Au2CuSn3 (Cm), biaxially strained by -3% in the (010) plane
functional: PET-OMat-S (machine-learned potential)
volume: 22 Å³/atom

Mn3Al (Pm-3n)
functional: CHGNet 0.3.0 (machine-learned potential)
volume: 12 Å³/atom

InF3 (R-3c), at 12 gigapascals
functional: PET-OMAD-S (machine-learned potential)
volume: 12 Å³/atom
expt.: InF3 (R-3c) at ambient pressure: volume 15.19 Å³/atom (diffraction)

TaMo3 (I4/mmm)
functional: SevenNet-l3i5 (machine-learned potential)
volume: 16 Å³/atom